First-principles data

1. LiNiMnO4 (space group Imma, No. 74): DFT-r2SCAN total magnetic moment per atom 0.1 Bohr magnetons per atom
2. CrZrTe4 (space group P2/m, No. 10): r2SCAN+rVV10 E_exfol 21.1 meV/Å^2
3. Rb2S5 (space group P212121, No. 19): evGW0 calculated band-gap energy 3.8 eV
4. Y2ZnS4 (space group Fd-3m): r2SCANh heat of formation -2.0 eV atom⁻¹
5. CuMg2GaS4 (space group I-42m, No. 121): the study of doping limits (r2SCAN+rVV10, against HSE06's band edges) n-type doping limit below the conduction band minimum 0.93 eV, p-type doping limit above the VBM 0.77 eV, doping limit (lesser of n-type and p-type) 0.77 eV
6. Zr3Fe4Si4 (space group Immm, No. 71), spin-paired calculation: DFT-r2SCAN mean atomic volume 14 Å^3/atom
7. MgAu2O4 (space group I41/amd): r2SCAN+U+rVV10 density ρ 8.13 g/cm^3, energy relative to the most stable decomposition products 95 meV per atom
8. CuTiF6 (space group P-1, No. 2): r2SCAN+rVV10 maximum atomic magnetic moment μ_max 0.80 μB, magnetic polarization J 0.00 T, energy advantage of parallel spin alignment over the best alternative arrangement -2 meV per magnetic atom
9. ordered Mg0.25Cd0.75O (space group P-43m, No. 215), point defect Zn_i: a hydrogen-like model (on r2SCAN's band mass) (remark: a hydrogen-like estimate) position of the defect's donor level below E_CBM 0.03 eV, ionisation energy of the defect's deepest level with respect to the closer band edge 0.12 eV
10. Gd11BiAl20O48 (space group F222): DFT-r2SCAN elastic shear modulus 107 GPa, Young's modulus 269 GPa
11. Mn3Fe5 (space group Cmmm, No. 65): DFT-r2SCAN heat of formation 0.1 eV atom⁻¹
12. Gd2MoO6 (space group C2/c): DFT-r2SCAN heat of formation -3.1 eV atom⁻¹
13. orthorhombic CaZrO3 (space group Pnma): r2SCAN0 mean atomic volume 13 Å^3/atom [measured: volume = 12.87 Å³/atom (diffraction)]
14. Al2Te3 (space group Cc): r2SCAN+rVV10 heat of formation -0.5 eV atom⁻¹ [measured: Al2Te3 (phase not stated): formation enthalpy = -78 kcal/mol (298 K, combustion microbomb calorimetry)]
15. alpha-Zr (0001) (space group P63/mmc, No. 194): r2SCAN+rVV10 WF 4.3 eV [measured: Zr (P63/mmc): work function = 4 eV (approximate mid-value of reported values)]
16. antifluorite Na2O: r2SCAN+rVV10 heat of formation -1.4 eV atom⁻¹ [measured: formation enthalpy = -99.4 kcal/mol (anti-fluorite, 298 K)]
17. YTi2Ga4 (space group I4/mmm, No. 139): DFT-PBEsol elastic shear modulus 64 GPa, Young's modulus 160 GPa
18. ordered CuGa0.5Al0.5Te2 (space group I-4, No. 82): an optimally tuned hybrid (PBE-based) tuned fraction of short-range exact exchange 31.5 %, spatial spread of the Wannier orbital on which the hybrid functional is tuned 3.18 Å²
19. Ag16Cu8PtO4(PO4)7 (space group P1): DFT-r2SCAN heat of formation -1.1 eV atom⁻¹
20. CuO (space group P42/mmc, No. 131): DFT-r2SCAN density ρ 6.14 g/cm^3, crystal binding energy relative to isolated atoms 4.13 eV atom⁻¹ [measured: CuO (C2/c): cohesive energy = 744.8 kJ/mol (298.15 K, atomisation enthalpy at 298 K); CuO (tenorite, C2/c): density = 6.4 g/cm³]
21. TaGeSi (space group P3212), (0001) surface: DFT-r2SCAN surface energy per unit area 2.1 J/m²
22. CaY (space group R-3m, No. 166): DFT-r2SCAN elastic shear modulus 16 GPa, Young's modulus 40 GPa
23. CuGa5O8 (space group F-43m, No. 216): DFT-r2SCAN total magnetic moment per atom 0.0 Bohr magnetons per atom
24. Na6ZnZr3Si2O8(PO4)4 (space group P1, No. 1): r2SCAN+rVV10 elastic shear modulus 46 GPa, Young's modulus 116 GPa
25. Co2ZnGe2 (space group P-3m1, No. 164): DFT-r2SCAN mean atomic volume 13 Å^3/atom
26. Cu2ZnGeTe2S2 (space group C2): HSE06+D3 total magnetic moment per atom 0.0 Bohr magnetons per atom
27. AgMn6(P3O10)(P2O7)2 (space group P21/m, No. 11): r2SCAN+U density ρ 3.83 g/cm^3, energy relative to the most stable decomposition products 0 meV per atom
28. TaNiGe (space group Pnma, No. 62): DFT-r2SCAN mean atomic volume 14 Å^3/atom
29. Ba4CeMn3O12 (space group R-3m): DFT-r2SCAN heat of formation -2.8 eV atom⁻¹
30. Y2CH2 (0001) (space group P-3m1, No. 164): r2SCAN+rVV10 surface energy per unit area 0.7 J/m²
31. NdPt5 (0001) (space group P6/mmm, No. 191), slab: large: the study of adsorption in BEEF-vdW (on RPBE's structures) standard deviation of the oxygen adsorption energy over the BEEF-vdW ensemble 0.20 eV
32. Sc2TiN3 (01-12) (space group P-3m1, No. 164): r2SCAN+rVV10 WF 2.5 eV